DFT results

At the DFT-r2SCAN level, Li3NbO4 (lithium orthoniobate) [I-43m] shows a volume of 9.2 Å³ per atom. When Li3NbO4 (I-43m) is measured, the volume is 9.30 Å³/atom (295 K, diffraction).
According to DFT-r2SCAN, NiCuBe6 [Fm-3m] has a volume of 8.6 Å³ per atom.
At the DFT-r2SCAN level, CaHf3N4 [Pm-3m] shows a volume of 12.0 Å³ per atom.
According to r²SCAN+rVV10, Tl2ScInS4 [R-3m] has a volume of 23.3 Å³ per atom.
At the DFT-r2SCAN level, Ba2WO5 [P4mm] shows a volume of 17.8 Å³ per atom.
According to DFT-r2SCAN, Sc2Mo7Ni [P4/mmm] has a volume of 16.1 Å³ per atom.
According to DFT-HSE06, ZnThN2 [Cm] has a volume of 15.9 Å³ per atom.
At the r²SCAN+U level, Li5Cu3Ti3GeO12 [P-1] shows a volume of 9.9 Å³ per atom.
At the r²SCAN+rVV10 level, TmBi2O4I [P4/mmm] shows a volume of 17.8 Å³ per atom. Measurements on it find a volume of 18.01 Å³/atom (diffraction).
At the DFT-r2SCAN level, Dy3Er3Pb2B2 [Pmmm] shows a volume of 24.9 Å³ per atom.
According to DFT-r2SCAN, Ta6GaAl3 [Amm2] has a volume of 16.6 Å³ per atom.
At the DFT-r2SCAN level, Fe3Pd [Fm-3m] shows a volume of 12.9 Å³ per atom. When Fe3Pd (Pm-3m) is measured, the volume is 13.91 Å³/atom (diffraction).